PET-OMAD-S (machine-learned potential) gives L10 NbIr a volume of 15.6 Å³/atom. When NbIr (P4/mmm) is measured, the volume is 15.65 Å³/atom (diffraction). MACE-MPA-0 (machine-learned potential) gives Sc3Pd7 [C2/m] a volume of 16.7 Å³/atom. r2SCAN+SOC predicts that the (100) surface of CaAg3In [I4mm] (10.3 Å film) (remark: doubtful: it includes the strain energy of another functional's geometry) has a surface energy of 0.78 J/m2. rev-vdW-DF2 predicts that Zr3TeSe5 [Cm] has a density of states within about 0.4 eV of the Fermi level of 0.202 states/eV per atom.